Ti3Hf2Nb3Si8 (space group Pmm2) by PET-OMat-S (machine-learned potential) → ΔH_f -0.43 eV/atom
PtTi2 (space group #71) by DFT-PBEsol → DOS near E_F (about ±0.4 eV) 1.494 states/eV per atom, highest Γ-point phonon frequency of the simulation cell 255.6 1/cm
MnS (manganese(II) sulfide) (space group #119), -2.25% biaxial strain in the (001) plane by r²SCAN+rVV10 → calculated electronic band gap 1.88 eV
AlC4SiTi6 (space group #187) by optB88-vdW → DOS near E_F (about ±0.4 eV) 0.318 states/eV per atom
Hf2NbO8V (space group #25) by PET-OMat-S (machine-learned potential) → average volume per atom 10.9 Å3/atom
ε-dititanium nitride (space group #136), -1% biaxial strain in the (001) plane by PET-OMat-S (machine-learned potential) → average volume per atom 12.2 Å3/atom; vs experiment: unstrained Ti2N (P42/mnm): volume 12.37 Å³/atom (diffraction)
2H-silver, -3% biaxial strain in the (0001) plane, other dimensions held by PET-OMat-S (machine-learned potential) (remark: without LO-TO splitting) → highest Γ-point phonon frequency 176 1/cm
Ge3Si3N8 (space group Imm2), +1% biaxial strain in the (001) plane by DFT-r2SCAN → average volume per atom 9.2 Å3/atom
LaLi3PSb (space group #156), on the lattice of Li3LaPAs by DFT-HSE06 → calculated min. direct gap 1.154 eV
GeSi3Sn2 (space group #44), -1.6% uniaxial strain along [001] by DFT-PBEsol → DOS near E_F (about ±0.2 eV) 0.085 states/eV per atom, strain energy 1.490 meV/atom, uniaxial stress σ (positive in tension) -1.189 GPa
In3O6Sc (space group #155), R32 order with 38% unlike pairs by WC (remark: doubtful: it includes the strain energy of another functional's geometry) → relative energy E_rel (reference: R3 ordering) -0.631 meV/atom
C4NbTiW2 (space group #25) by SevenNet-l3i5 (machine-learned potential) → average volume per atom 10.7 Å3/atom
Cd3ZnS3Se (space group Pm) by DFT-r2SCAN → lattice parameter along the a axis 6.720 Å, unit cell dimension b 4.120 Å, cell parameter along the c axis 7.143 Å, density ρ 4.851 g cm⁻³, avg. NN distance r_NN 2.455 Å, conventional unit-cell parameter β 90.20 deg
Sc3GaO6 (space group R3), on the lattice of In3GaO6 by DFT-PBEsol → calculated electronic band gap 3.93 eV
S2Se2VW, nanosheet by PET-OMat-S (machine-learned potential) → ΔH_f -0.75 eV/atom
Ca2NbO6Ti (space group #123) by SevenNet-l3i5 (machine-learned potential) → average volume per atom 12.6 Å3/atom
W3Ta5 (space group Cmm2) by DFT-r2SCAN → calculated electronic band gap 0.00 eV
NiRu (space group #123), +1.5% uniaxial strain along [100] by DFT-PBEsol → cell parameter along the c axis 3.601 Å, density ρ 11.09 g cm⁻³, avg. NN distance r_NN 2.555 Å, distance from nickel to the closest atom in its first coordination shell 2.555 Å, longest Ni bond length in the first coordination shell 2.600 Å, average transverse strain -0.536 %
galena (lead(II) sulfide), -1% biaxial strain in the (001) plane by DFT (LDA) → strain energy 2.752 meV/atom, direction-averaged in-plane stress σ_ip (positive for tension) -1.863 GPa
BaSr2Zr3O9 (space group Cmmm) by MACE-MPA-0 (machine-learned potential) (remark: without LO-TO splitting) → highest Γ-point phonon frequency 781 1/cm
GeN2OSi (space group #9), +1% biaxial strain in the (100) plane by PET-OMAD-S (machine-learned potential) → average volume per atom 13.1 Å3/atom
C2SiSn (space group #187) by rev-vdW-DF2 → average volume per atom 17.0 Å3/atom
Au2MnSn (space group Fm-3m) by SevenNet-0 (machine-learned potential) → softest optical mode frequency at q = 0 (negative if unstable) 63.12 1/cm
Mg5O6Zn (space group #12) by PET-OMAD-S (machine-learned potential) → average volume per atom 9.4 Å3/atom
vacancy-ordered double perovskite Cs2I6Pd, -2% uniaxial strain along [110] by DFT-PBEsol (remark: without LO-TO splitting) → highest Γ-point phonon frequency 202 1/cm
tetragonal germania by rVV10 (remark: doubtful: it includes the strain energy of another functional's geometry) → relative total energy (C2221 phase taken as zero) -158.2 meV/atom
Ag3Cl4Li (space group #12), +3% biaxial strain in the (001) plane by DFT-PBE → strain energy 3.368 meV/atom, direction-averaged in-plane stress σ_ip (positive for tension) 0.974 GPa
GaAl2BAs4 (space group Cm), +0.8% uniaxial strain along [100] by SevenNet-l3i5+D3(BJ) (machine-learned potential) → strain energy 0.334 meV/atom, uniaxial stress σ (positive in tension) 0.669 GPa
Co4NiSi10 (space group R-3m), +3% biaxial strain in the (0001) plane by DFT-PBEsol → DOS near E_F (about ±0.4 eV) 0.308 states/eV per atom, strain energy 24.25 meV/atom, direction-averaged in-plane stress σ_ip (positive for tension) 10.03 GPa
H2InKO2 (space group #38), at 6 GPa by DFT-PBE → calculated min. direct gap 1.011 eV
GeO8Si2Sn (space group #143), +0.8% biaxial strain in the (0001) plane by PBE+D3 → average electron effective mass 0.63 m₀
MoO6W (space group #99), -2.4% uniaxial strain along [110] by GLLB-SC (remark: doubtful: the cells may differ in a second way, such as a distortion that only some of them made, so their differences needn't come from the stated change) → hole effective mass (harmonic mean over directions) 2.014 m₀